Simulation summary

Crystal & Space group & System & Theory & Volume per atom [Å³/atom] & measured \\
\hline
tetragonal NbOCl₃ & P4₂/mnm & under 3 GPa & r²SCAN+D3(BJ) & 20.2 & NbOCl3 (P42/mnm) at ambient pressure: volume 23.40 Å³/atom (diffraction) \\
delta′-NbN & - & - & PBE & 10.9 & volume 10.55 Å³/atom (diffraction) \\